body-centered cubic Nb / TPSS / cell volume per atom: 17.9 Å³/atom; vs experimental value: volume 17.98 Å³/atom (diffraction)
hexagonal UPtSn in #189, +1% [1$\bar{1}$00] uniaxial strain / PBEsol / lattice parameter along the a axis: 7.357 Å / c lattice constant: 4.111 Å / mass density: 14.33 g/cm³ / mean nearest-neighbour (NN) spacing: 2.854 Å / d$_{min}$(Sn–first shell): 2.769 Å / maximum distance from Sn to its first-shell neighbors: 2.790 Å
cubic CrAs$_{2}$ in #205 / HSE06 / density of states within about 0.4 eV of the Fermi energy: 0.595 states/eV per atom / DOS spin polarization near E$_{F}$: -20.58 % / largest on-site spin moment: 3.272 μ_B
trigonal GeIn$_{4}$STe$_{6}$ in #164, (0001) biaxial strain, ε = -3% / rev-vdW-DF2 / density of states within about 0.4 eV of the Fermi energy: 0.384 states/eV per atom / strain energy: 9.989 meV per atom / average of the two in-plane principal stresses (tension taken as positive): -1.822 GPa
Ta3Pt2 in I4/mmm / TM / cell volume per atom: 16.8 Å³/atom
tetragonal TaPd in #129, (001) biaxial strain, ε = +1.5% / OFR2 / cell volume per atom: 16.4 Å³/atom
trigonal BaIrSiO$_{6}$ in #149, using the BaIrGeO$_{6}$ cell parameters / TM / density of states within about 0.2 eV of the Fermi energy: 0.388 states/eV per atom / DOS spin polarization near E$_{F}$: 31.39 % / largest on-site spin moment: 1.293 μ_B
chalcopyrite MgSiAs$_{2}$, +1.5% shear deformation between [100] and [001] / SCAN / optical transition energy (median): 4.531 eV / strain energy: 0.785 meV per atom / tangential stress: 0.720 GPa
orthorhombic Ni$_{2}$Co$_{3}$RuSi$_{4}$ in #42 / GFN1-xTB (tight binding) / cell volume per atom: 12.9 Å³/atom
tetragonal VRuCoGa in #99 / mBEEF / density of states within about 0.2 eV of the Fermi energy: 0.569 states/eV per atom / avg. Fermi velocity v$_{F}$: 2.026 10⁵ m/s / DOS spin polarization near E$_{F}$: 84.09 % / largest on-site spin moment: 1.179 μ_B
monoclinic TiMoTaC$_{3}$ in #15 / PBEsol / spectral reflectance at 589 nm: 40.82 % / optical constant n at 589 nm: 2.763 / k (589 nm): 2.125 / optical constant n at 193 nm: 1.980 / k (193 nm): 2.386
orthorhombic SiSe in #36 / HSE06 (remark: doubtful: it includes the strain energy of another functional's geometry) / formation energy: -0.34 eV per atom
Hf3TiO8 in R-3m, at 15 GPa / r2SCAN / reciprocal of the direction-averaged inverse hole effective mass: 0.737 m₀
triclinic C$_{16}$H$_{24}$B$_{2}$P$_{2}$ in #2 / HSE06+D3(BJ) / theoretical energy gap: 5.03 eV
monoclinic GaAsO$_{4}$ in #14, using the ScAsO$_{4}$ cell parameters / SevenNet-l3i5 (machine-learned potential) / shear modulus (VRH average): 86.65 GPa / aggregate Young's modulus Y (VRH): 209.6 GPa / ν$_{H}$: 0.210 / aggregate compressional wave velocity V$_{P}$: 6.625 km/s / polycrystalline transverse sound velocity: 4.016 km/s / elastic Debye temperature θ$_{D}$: 598.7 K
pyrite-type PbO$_{2}$, (001) biaxial strain, ε = +0.5% / r2SCAN / cell volume per atom: 13.0 Å³/atom; vs experimental value: unstrained PbO2 (P42/mnm): volume 13.88 Å³/atom (diffraction)